With GGA-PBEsol, we obtain for MnTe [Cmcm] (+1.5% biaxial strain in the (001) plane) a net magnetization of 0.0 μB/atom.
With LDA, we obtain for AgNaSe [P4/nmm] an incompressibility of 47 GPa.
Calculations on Al8Mn4Hf [I4/mmm] with GGA-PBE yield a density of states within about 0.4 eV of the Fermi energy of 0.667 states/eV per atom.
Calculations on FeWS3Se [P3m1] (at 1.5 GPa) with r²SCAN yield a net magnetization of 0.3 μB/atom.
Calculations on wurtzite SiGe [P6_3mc] with GGA-PBE yield an atomic volume of 22 Å^3/atom.
Calculations on WN [P6_3/mmc] with AM05 yield a density of states within about 0.2 eV of the Fermi energy of 0.303 states/eV per atom.
Calculations on ZrHfSr2O6 [P4/mmm] with revPBE yield a theoretical bandgap of 3.6 eV.
Calculations on NbLiS3 [R3c] with HSE06@PBE yield a theoretical bandgap of 1.8 eV.
Calculations on GaBNP [P-6m2] with PBE0 yield a theoretical bandgap of 1.3 eV.
Measurements on unstrained GaSe (P63mc) find a volume of 24.41 Å³/atom (diffraction). Calculations on delta-GaSe [P63mc] (+2.4% biaxial strain in the (0001) plane) with r2SCAN+D3(BJ)-ATM yield an atomic volume of 26 Å^3/atom.
With PBEsol+D3(BJ), we obtain for In2SeS [Cm] (Cm order with 39% unlike pairs) a theoretical bandgap of 0.4 eV.
Calculations on Sn4SSeTe2 [P2/m] (+3% biaxial strain in the (001) plane) with GGA-PBE yield a longest Sn–X distance (X = first-shell neighbor) of 3.238 Å and a lattice strain Δd/d0 of the (001) planes of -3.018 %.
With PET-OMAD-S (machine-learned potential), we obtain for ScGaN2 [P-4m2] an atomic volume of 13 Å^3/atom.
Calculations on Ba2FeVO6 [Pmm2] (-0.8% uniaxial strain along [100]) with MACE-MPA-0 (machine-learned potential) (remark: doubtful: it relaxed to a cell whose proportions differ from the given one's by over 8%) yield a strain energy of 0.392 meV/atom and a σ (uniaxial, tension positive) of -1.159 GPa.
Calculations on a two-dimensional (2D) nanosheet of Bi2S3 (+6% uniaxial strain along a shortest lattice vector) with GGA-PBEsol (remark: doubtful) yield a directionally averaged hole effective mass (harmonic mean) of 0.699 m0.
Calculations on ZnMgO2 [P3m1] (-1% biaxial strain in the (0001) plane) with LDA yield a unit-cell edge length a of 3.195 Å, a unit-cell parameter c of 15.43 Å, a density ρ of 4.444 g/cm³, a ⟨dNN⟩ of 1.944 Å, a smallest first-neighbour distance of zinc of 1.946 Å and a longest Zn–X distance (X = first-shell neighbor) of 1.961 Å.
With PET-OMAD-S+D3(BJ) (machine-learned potential), we obtain for GeSi2C3 [P3m1] a ΔEf of -0.1 eV per atom.
With LDA, we obtain for Al2AgCo [P4/mmm] a density of states within about 0.2 eV of the Fermi energy of 0.568 states/eV per atom, a Fermi-surface average of vF of 4.237 10⁵ m/s and a maximum site-projected spin moment of 0.001 μ_B.
With r²SCAN, we obtain for perovskite TaKO3 (-4.5% uniaxial strain along [111], other dimensions held) (remark: doubtful) a directionally averaged hole effective mass (harmonic mean) of 1.444 m0.
In experiments on NaHF2 (R-3m), the formation enthalpy is -915.1 kJ/mol (298 K). With r2SCAN+D4, we obtain for NaHF2 [R-3m] a ΔEf of -2.4 eV per atom.
With bond-order (force field), we obtain for Cd4Te3Se [P-43m] (-1% biaxial strain in the (111) plane) an atomic volume of 32 Å^3/atom.
Calculations on NiCoFe2 [P4/mmm] (-0.5% uniaxial strain along [001]) with LAK yield a net magnetization of 2.1 μB/atom.
With GW (G0W0@PBE), we obtain for Al4PAs3 [R3m] a theoretical bandgap of 2.1 eV.
Calculations on SnSi4CGe4 [Cm] with GGA-PBEsol yield a ΔEf of 0.2 eV per atom.
With mBJ, we obtain for In3PAs2 [P3m1] an average electron effective mass of 0.07 m0.
Calculations on InGaAsSb [R3m] with LDA yield a density ρ of 5.726 g/cm³, a ⟨dNN⟩ of 2.526 Å, a unit-cell edge length a of 4.277 Å, a unit-cell parameter c of 20.94 Å and an avg. NN distance at the In site (4 neighbors) of 2.664 Å.
With LDA, we obtain for PbCdSe2 [R3m] a theoretical bandgap of 0.8 eV.
With PET-MAD-S 1.6 (machine-learned potential), we obtain for WRb2F4Cl2 [P4/mmm] (remark: doubtful: it relaxed to a cell whose proportions differ from the given one's by over 8%) a single-crystal elastic constant C11 of 87.47 GPa, a single-crystal elastic constant C12 of 10.05 GPa, a single-crystal elastic constant C13 of 11.50 GPa, a single-crystal elastic constant C33 of 14.74 GPa and a single-crystal elastic constant C44 of 9.55 GPa.
Calculations on AlInGaN3 [C2/m] with GGA-PBEsol yield an atomic volume of 10 Å^3/atom.
Calculations on CoRhMoTa [Pmmm] (at 7.5 GPa) with r²SCAN yield a density of states within about 0.2 eV of the Fermi energy of 0.797 states/eV per atom and a Fermi-surface average of vF of 5.119 10⁵ m/s.
With PET-MAD-S 1.6 (machine-learned potential), we obtain for ScBN2 [P3m1] an atomic volume of 10 Å^3/atom.
Calculations on GaCu2ScO4 [P-3m1] (-3% biaxial strain in the (0001) plane) with GGA-PBEsol yield an atomic volume of 11 Å^3/atom.